At the MACE-MPA-0 (machine-learned potential) level, pyrochlore Cd2Sb2O7 shows a cell volume per atom of 12.9 Å3/atom.
According to MACE-MPA-0 (machine-learned potential), AgCrS2 (space group C2/m) (remark: doubtful) has a cell volume per atom of 20.0 Å3/atom. When AgCrS2 (R3m) is measured, the volume is 18.11 Å³/atom (diffraction).
According to SevenNet-l3i5+D3(BJ) (machine-learned potential), Li2TaNbO6 (space group P4mm) has a cell volume per atom of 12.7 Å3/atom.
According to PET-OMat-S (machine-learned potential), CrTi3ZrN5 (space group I4mm) has a cell volume per atom of 10.1 Å3/atom.
At the PBEsol level, Ti2VPtGe4 (space group Pm) (at 4 GPa) shows a cell volume per atom of 15.0 Å3/atom.
At the r²SCAN level, SC16 GaAs (space group Pa-3) (at 6 GPa) shows a cell volume per atom of 19.6 Å3/atom. As measured, GaAs (F-43m) at ambient pressure has a volume of 22.59 Å³/atom (diffraction).
At the PET-OMAD-S (machine-learned potential) level, GaAl4Sb5 (space group Imm2) shows a cell volume per atom of 29.0 Å3/atom.
At the PBEsol level, NaBiF6 (space group Fm-3m) shows a cell volume per atom of 20.2 Å3/atom. Experimentally, NaBiF6 (R-3) has a volume of 16.36 Å³/atom (diffraction).